CsCl-type LaHg (Pm-3m): calculated and measured properties

Volume. Calculations give 27.46 Å³/atom with DFT-LDA, 29.67 Å³/atom with r2SCAN meta-GGA, 29.92 Å³/atom with PET-OMat-S (machine-learned potential), 30.04 Å³/atom with DFT (PBE), 28.28 Å³/atom with DFT (PBEsol), 29.36 Å³/atom with PBE+rVV10L, 29.35 Å³/atom with r2SCAN+D4, 28.97 Å³/atom with MS2, 28.72 Å³/atom with PBE+D3, 28.12 Å³/atom with AM05, 30.12 Å³/atom with MACE-MPA-0 (machine-learned potential), 30.57 Å³/atom with RPBE, 28.62 Å³/atom with revPBE+D3(BJ) and 29.66 Å³/atom with PET-MAD-S 1.6 (machine-learned potential). In the lab it is 28.25 Å³/atom (diffraction).

Lattice constant a. Calculations give 3.839 Å with DFT (PBEsol), 3.916 Å with DFT (PBE) and 3.9 Å with r2SCAN meta-GGA. Measurements give 3.837 Å, 3.845 Å (CsCl type, 298 K) and 3.864 Å (CsCl type).

Melting point. Calculations give 1437 K with DFT (PBEsol). In the lab it is 1100 °C, or 1373 K (congruent) and 1351 K (thermal analysis).